DFT results

MACE-MPA-0 (machine-learned potential) predicts that TiGeO4 [Pmmm] has a mean atomic volume of 10.2 Å³ per atom.
GGA-PBEsol predicts that Mg2LaTaO6 [C2/m] has a mean atomic volume of 13.4 Å³ per atom.
MACE-MPA-0 (machine-learned potential) gives hexagonal ScTi6Nb [P-6m2] a mean atomic volume of 17.9 Å³ per atom.
GGA-PBE gives Ga2AlBAs4 [Pm] (-0.75% uniaxial strain along [100]) a mean atomic volume of 21.0 Å³ per atom.
PET-OMat-S (machine-learned potential) gives tetragonal CoNiSi4 [P4/mmm] (-1% [001] uniaxial strain) a mean atomic volume of 12.9 Å³ per atom.
r²SCAN gives NiMoP2 [P63/mmc] a mean atomic volume of 13.4 Å³ per atom.
GGA-PBEsol gives orthorhombic NaZnF3 [Pnma] a mean atomic volume of 11.7 Å³ per atom. Experiment gives it a volume of 11.72 Å³/atom (293 K, diffraction).
r²SCAN gives trigonal ordered Ga0.5Al0.5As [P3m1] a mean atomic volume of 22.8 Å³ per atom.
GGA-PBE predicts that trigonal ordered Cd0.5Zn0.5Se [P3m1] has a mean atomic volume of 26.4 Å³ per atom.
GGA-PBE predicts that orthorhombic ordered Ba0.8Ca0.2ZrO3 [Cmmm] (-2% [001] uniaxial strain) has a mean atomic volume of 14.7 Å³ per atom.
r²SCAN predicts that hexagonal PtPb has a mean atomic volume of 22.4 Å³ per atom. In the lab, it shows a volume of 21.49 Å³/atom (diffraction).
EAM (force field) predicts that monoclinic Ni2Cu3 [C2/m] has a mean atomic volume of 11.6 Å³ per atom.